Al6B19O30N5 (R3m, No. 160); DFT-r2SCAN; mean atomic volume: 7.7 Å³ per atom
SrCaHgSbAs (Cmc21, No. 36); DFT-r2SCAN; mean atomic volume: 29.6 Å³ per atom
CaAg (Cmcm, No. 63); DFT-r2SCAN; mean atomic volume: 26.8 Å³ per atom [experimental value: volume = 27.05 Å³/atom (diffraction)]
NaAlWO5 (Cc, No. 9); DFT-PBEsol; mean atomic volume: 12.5 Å³ per atom
BeSiN2 (P-4m2, No. 115); DFT-r2SCAN; mean atomic volume: 8.3 Å³ per atom [experimental value: BeSiN2 (Pna21): volume = 8.36 Å³/atom (diffraction)]
Ra2SrBr6 (I4/mmm, No. 139); r2SCAN+rVV10; mean atomic volume: 37.9 Å³ per atom
LiWN2H3 (P-6m2, No. 187); vdW-DF3-opt2; mean atomic volume: 9.1 Å³ per atom
YbCuSb (P63/mmc, No. 194); DFT-r2SCAN; mean atomic volume: 22.3 Å³ per atom
SrCdBi2 (I4/mmm); r2SCAN+rVV10; mean atomic volume: 30.9 Å³ per atom
BaMoOsP2 (I-4m2, No. 119); BEEF-vdW; mean atomic volume: 20.8 Å³ per atom
ScTeI (P21/m, No. 11); r2SCAN+D4; mean atomic volume: 33.9 Å³ per atom
MnNiAs2 (P-3m1); DFT-PBE; mean atomic volume: 15.0 Å³ per atom
ZrTi6Nb (R3m, No. 160); DFT-r2SCAN; mean atomic volume: 18.4 Å³ per atom
LuZn2Al (Fm-3m, No. 225); DFT-PBE; mean atomic volume: 17.8 Å³ per atom
wurtzite LiF; r2SCAN+rVV10; mean atomic volume: 9.7 Å³ per atom [experimental value: LiF (Fm-3m): volume = 8.17 Å³/atom (diffraction)]
Li2CaTiO4 (I-42m, No. 121); DFT-r2SCAN; mean atomic volume: 11.1 Å³ per atom
CsZnSb(SO4)3 (P63, No. 173); DFT-r2SCAN; mean atomic volume: 15.1 Å³ per atom
KNaO (P-62m); DFT-r2SCAN; mean atomic volume: 15.9 Å³ per atom
LiTa2N3 (Immm); DFT-r2SCAN; mean atomic volume: 10.0 Å³ per atom
PbGeO3 (R-3); r2SCAN+rVV10; mean atomic volume: 15.0 Å³ per atom [experimental value: PbGeO3 (P2/c): volume = 15.95 Å³/atom (diffraction)]
Li2BiInS4 (P2/c, No. 13); DFT-r2SCAN; mean atomic volume: 20.3 Å³ per atom
Rb2CdTiSe4 (Fddd); DFT-r2SCAN; mean atomic volume: 33.5 Å³ per atom
TiGe2O6 (P-31m); DFT-r2SCAN; mean atomic volume: 9.6 Å³ per atom
LiAgMgS2 (P3m1, No. 156); DFT-r2SCAN; mean atomic volume: 18.6 Å³ per atom
ZrCl (R-3m, No. 166); r2SCAN+D4; mean atomic volume: 23.0 Å³ per atom [experimental value: volume = 22.37 Å³/atom (diffraction)]
Li3MgPd2Ge2 (P3m1, No. 156); DFT-r2SCAN; mean atomic volume: 16.3 Å³ per atom
hexagonal ZrO (P-62m, No. 189); DFT-r2SCAN; mean atomic volume: 12.8 Å³ per atom [experimental value: ZrO (Fm-3m): volume = 12.33 Å³/atom (diffraction)]
CaYN3 (Cm, No. 8); DFT-r2SCAN; mean atomic volume: 13.7 Å³ per atom
Mg2ZnGa2 (Fdd2, No. 43); DFT-PBEsol; mean atomic volume: 18.3 Å³ per atom
Cu2GaAlS4 (I-4, No. 82); DFT-r2SCAN; mean atomic volume: 18.5 Å³ per atom
Sc2S3 (Fddd); DFT-HSE06; mean atomic volume: 21.3 Å³ per atom
Ni6SbTe2 (I4mm, No. 107); DFT-r2SCAN; mean atomic volume: 15.1 Å³ per atom